compound  symmetry  case  method  result
tetragonal Ba₂₇O₂₆(O₂)  I4/mmm, tetragonal  pH: 7  a Pourbaix diagram (r²SCAN, with tabulated energies of ions and oxides)  driving force to decompose in water at pH 7 and 1.23 V 1.17 eV per atom; share of its atoms other than O and H that dissolve or leave as gas at pH 7 and 1.23 V 100 %; volume of the solids with oxygen that it turns into at pH 7 and 1.23 V, over its own 0.0
monoclinic Zn₁₀PdO₁₂  C2/m, monoclinic  -  hybrid DFT (HSE06)  net moment 0.00 μB/atom
monoclinic Rb₄Nb₉O₁₆  C2/m, monoclinic  -  DFT (r2SCAN)  bulk modulus 121 GPa
trigonal Pt₂InS₃  P3̄m1, trigonal  -  hybrid DFT (HSE06)  calculated band gap 0.21 eV
tetragonal YAgTe₂(101) surface  P4̄2₁m, tetragonal  -  DFT (r2SCAN)  surface energy 0.47 J/m2
tetragonal Hf₂Os₃Ga₂  I4/mmm, tetragonal  -  DFT (r2SCAN)  bulk modulus 227 GPa
orthorhombic perovskite ScVO₃  -  -  hybrid DFT (HSE06)  volume 10.3 Å³/atom
tetragonal Ag₅AlS₄  I4̄, tetragonal  -  DFT (r2SCAN)  density 5.81 g/cm³; energy above competing phases -6 meV/atom; cohesive energy 3.42 eV/atom